First-principles data

## monoclinic ZrO2 (space group P21/c), (010) surface, 10.4 Å film
PBE0@PBE results
calculated band gap: 4.13 eV
lab value: bulk ZrO2 (P21/c): band gap = 5.5 eV

## MoRu (space group Pm-3m), (110) slab, film 6.6 angstroms in thickness
r2SCAN+D3(BJ)-ATM results
calculated band gap: 0.00 eV
lab value: bulk Mo0.5Ru0.5 (alloy): band gap = 0 eV (a metal, no gap)

## cubic antiperovskite Ca3NBi
GGA-PBEsol results
calculated band gap: 0.35 eV

## BaPbZr2O6 (space group P4/mmm)
GGA-PBE results
calculated band gap: 3.33 eV

## IrSbS (space group Pmn2_1)
PBE0@PBE results
calculated band gap: 1.79 eV

## GaAlO3 (space group R3)
r2SCAN meta-GGA results
calculated band gap: 4.78 eV
lab value: GaAlO3 (alloy, R-3c): band gap = 6.45 eV (film, XPS energy-loss onset)

## SnGeSi2O8 (space group P1)
DFT-LDA results
calculated band gap: 3.09 eV

## In3PAsSb (space group Imm2), (010) surface, 10.9 Å film
WC results
calculated band gap: 0.55 eV

## ordered Mg0.75Zn0.25O (space group C2/m)
HSE06@PBE results
calculated band gap: 5.14 eV

## AlBNAs (space group R3m), (11-20) slab, film 9.8 angstroms in thickness
HSE06@PBE results
calculated band gap: 1.43 eV

## ZrSnO4 (space group Cmmm)
SCAN results
calculated band gap: 2.91 eV

## Na2LiCu3Cl6 (space group P31m)
r2SCAN meta-GGA results
calculated band gap: 1.46 eV

## ordered AlP0.5As0.5 (space group R3m), (11-20) slab, film 7.9 angstroms in thickness
HSE06+D3(BJ) results
calculated band gap: 1.96 eV

## silicon disulfide (SiS2), film with its surfaces parallel to the (110) planes, roughly 10 Å in thickness, outermost S sites occupied by Te
HSE06@PBE results
calculated band gap: 2.50 eV

## hcp silver (space group P6_3/mmc), (11-20) slab, film 5.7 angstroms in thickness
BLYP results
calculated band gap: 0.00 eV
lab value: bulk Ag (phase not stated): band gap = 0 eV (a metal, no gap)

## ZnO (space group P42/mnm), (100) surface, 5.5 Å film
PBEsol+D3(BJ) results
calculated band gap: 1.69 eV
lab value: bulk ZnO (P63mc): band gap = 3.4 eV (298 K)